compound & symmetry & case & method & remark & result & experimental value \\
\hline
BaPdP & P213 & neutral P interstitial, 24-atom cell, from the pure elements & HSE06 hybrid DFT & doubtful: it includes the strain energy of another functional's geometry & defect formation energy 1.39 eV & - \\
Hg6 Mg2 S1 Se1 Te6 & #6 & - & PBEsol+D3 & doubtful: it includes the strain energy of another functional's geometry & mixing energy relative to MgHg$_{3}$SeTe$_{3}$ and MgHg$_{3}$STe$_{3}$ in the R3m structure -1.162 meV per atom & - \\
Mg$_{2}$In$_{7}$ & P-31m & (0001)-oriented surface, thickness t = 21.9 Å & WC & doubtful: the k-mesh, or the interpolation on it, may be too coarse & work function φ 4.06 eV & - \\
TiPt$_{3}$ & I4/mmm & (100)-oriented surface, thickness t = 9.7 Å & HSE06 hybrid DFT & - & work function φ 4.64 eV & TiPt3 (Pm-3m): work function = 5.02 eV (single crystal, (111) face, ultraviolet photoelectron spectroscopy) \\